compound; symmetry; case; functional; remark; result; experimental value
BaHgSe2; Pmc21; -; MS2; -; volume 31 Å³/atom; volume 30.76 Å³/atom (153 K, diffraction)
O20 P5 Rb3 Ti3; #29; -; HSE; -; theoretical least direct gap 4.44 eV; band gap 3.54 eV (orthorhombic, UV-Vis diffuse reflectance)
211 MAX phase V2AlC; -; -; DFT-LDA; -; bulk modulus 194 GPa; bulk modulus 201 GPa (powder, synchrotron X-ray diffraction in diamond-anvil cell)
Ce1 Cu2 Si2; #139; -; r2SCAN+rVV10; -; bulk modulus 117 GPa; bulk modulus 110 GPa
CsSCN; Pnma; -; GGA-PBE; -; volume 29 Å³/atom; volume 26.31 Å³/atom (diffraction)
Bi2Mo2O9; P21/c; -; GGA-PBEsol; of the electrons alone, at long wavelengths; "refractive index 2.35; birefringence 0.0567"; -
Au3 Hf1; #59; -; GGA-PBE; -; formation energy -0.5 eV/atom; -
scheelite-type SrMoO4; I41/a; -; BLYP; -; volume 16 Å³/atom; volume 14.59 Å³/atom (diffraction)
B2 Co3 Lu1; #191; -; HSE; -; formation energy -0.3 eV/atom; -
Cd1 In2 S4; #227; at the r²SCAN equilibrium geometry; HLE17; -; theoretical band gap 1.8 eV; band gap 2.3 eV (spinel)
triclinic RuP4; -; -; PBE0; -; "lattice constant a 4.704 Å; lattice constant b 7.139 Å; lattice constant c 7.507 Å; cell angle α 111.17 degrees; cell angle β 90.37 degrees; cell angle γ 100.41 degrees"; a = 4.713 Å (diffraction, on the paper's own axes)
Pd1 Se1; #135; at the r²SCAN equilibrium geometry; PBE0; -; theoretical least direct gap 1.54 eV; -